{"formula": "orthorhombic ordered ZrSi0.5Ge0.5", "sg": "Immm", "xc": "r2SCAN", "formation energy [eV/atom]": -0.60}
{"formula": "LaYO3", "sg": "P3m1", "xc": "PBEsol", "formation energy [eV/atom]": -3.53}
{"formula": "tetragonal Sr2ScNbO6", "sg": "P4/mmm", "xc": "SevenNet-l3i5+D3(BJ) (machine-learned potential)", "formation energy [eV/atom]": -3.10}
{"formula": "orthorhombic ordered PtGe0.25Si0.75", "sg": "Cmc21", "xc": "PBEsol", "formation energy [eV/atom]": -0.66}
{"formula": "tetragonal Cu2TlSe2", "sg": "I4/mmm", "xc": "r2SCAN", "remark": "doubtful: it includes the strain energy of another functional's geometry", "formation energy [eV/atom]": -0.30, "measured": "formation enthalpy = -118.6 kJ/mol, or -0.2459 eV/atom (298 K, EMF of cells with a Cu+ solid electrolyte)"}
{"formula": "trigonal HfTiSbP", "sg": "P3m1", "case": "P3m1 ordering, 25% unlike pairs", "xc": "SevenNet-l3i5 (machine-learned potential)", "formation energy [eV/atom]": -0.97}
{"formula": "trigonal HfSi7C8", "sg": "P3m1", "xc": "LDA", "formation energy [eV/atom]": -0.18}
{"formula": "orthorhombic Hf2ZrCN2", "sg": "Imm2", "xc": "r²SCAN+rVV10", "remark": "doubtful: it includes the strain energy of another functional's geometry", "formation energy [eV/atom]": -1.83}
{"formula": "MgZnSn2O6", "sg": "R3", "xc": "PBE", "formation energy [eV/atom]": -1.80}
{"formula": "rhombohedral PdCo", "sg": "R-3m", "xc": "PBEsol", "remark": "not the ground state", "formation energy [eV/atom]": 0.16}
{"formula": "trigonal VMoN2", "sg": "P3m1", "xc": "LAK", "remark": "doubtful: it includes the strain energy of another functional's geometry", "formation energy [eV/atom]": -0.80}
{"formula": "trigonal Cs2TiF6", "sg": "P-3m1", "xc": "PBEsol", "formation energy [eV/atom]": -3.31}
{"formula": "trigonal HgZn3S3Se", "sg": "P3m1", "xc": "SCAN", "remark": "doubtful: it includes the strain energy of another functional's geometry", "formation energy [eV/atom]": -0.71}
{"formula": "cubic perovskite YAlO3", "xc": "LDA", "formation energy [eV/atom]": -3.61, "measured": "YAlO3 (perovskite, Pnma): formation enthalpy = -1813.4 kJ/mol, or -3.7589 eV/atom (298 K)"}
{"formula": "monoclinic Mg6ZnO7", "sg": "C2/m", "xc": "PBE", "remark": "doubtful: it includes the strain energy of another functional's geometry", "formation energy [eV/atom]": -2.55}
{"formula": "hexagonal MnCo3", "sg": "P-6m2", "xc": "r2SCAN", "remark": "doubtful", "formation energy [eV/atom]": 0.10}
{"formula": "tetragonal Ca3BN3", "sg": "P4/mmm", "xc": "MACE-MPA-0 (machine-learned potential)", "formation energy [eV/atom]": -1.14}
{"formula": "trigonal GeSiCSn", "sg": "P3m1", "xc": "PBE", "formation energy [eV/atom]": 0.39}
{"formula": "tetragonal Pb2HfZrO6", "sg": "P4/mmm", "xc": "PBEsol", "formation energy [eV/atom]": -2.51}
{"formula": "Cd4SSe2Te", "sg": "P3m1", "xc": "MACE-MPA-0 (machine-learned potential)", "formation energy [eV/atom]": -0.58}
{"formula": "trigonal WReS3Se", "sg": "P3m1", "xc": "PBE+D3(BJ)", "formation energy [eV/atom]": -0.61}
{"formula": "tetragonal LaInSb", "sg": "I41md", "xc": "r²SCAN+rVV10", "formation energy [eV/atom]": -0.74}
{"formula": "trigonal TiTa2Nb3N6", "sg": "P3m1", "xc": "LAK", "remark": "doubtful: it includes the strain energy of another functional's geometry", "formation energy [eV/atom]": -1.30}
{"formula": "MgHfS3", "sg": "P4mm", "xc": "RPBE", "remark": "doubtful: it includes the strain energy of another functional's geometry", "formation energy [eV/atom]": -1.15}
{"formula": "orthorhombic RuCo2Si6", "sg": "Immm", "xc": "RPBE", "remark": "doubtful: it includes the strain energy of another functional's geometry", "formation energy [eV/atom]": -0.32}
{"formula": "rhombohedral Ni3SeO6", "sg": "R3", "xc": "LDA", "remark": "not the ground state; doubtful: it includes the strain energy of another functional's geometry", "formation energy [eV/atom]": -0.81}
{"formula": "tetragonal ZnSnO2", "sg": "P4mm", "xc": "r2SCAN", "remark": "doubtful: it includes the strain energy of another functional's geometry", "formation energy [eV/atom]": -1.24}
{"formula": "Co4NiSi10", "sg": "R-3m", "xc": "PBEsol", "formation energy [eV/atom]": -0.58}
{"formula": "rhombohedral ordered CdSe0.2Te0.8", "sg": "R3m", "xc": "PBE", "formation energy [eV/atom]": -0.49}
{"formula": "orthorhombic BaTiO3", "sg": "Amm2", "xc": "r2SCAN", "formation energy [eV/atom]": -3.41, "measured": "BaTiO3 (P4mm): formation enthalpy = -394.8 kcal/mol"}
{"formula": "triclinic GaAlPBi", "sg": "P1", "xc": "PBE+D3", "remark": "doubtful: it includes the strain energy of another functional's geometry", "formation energy [eV/atom]": -0.12}
{"formula": "rhombohedral In2Ga3N3As2", "sg": "R3m", "xc": "LDA", "formation energy [eV/atom]": -0.26}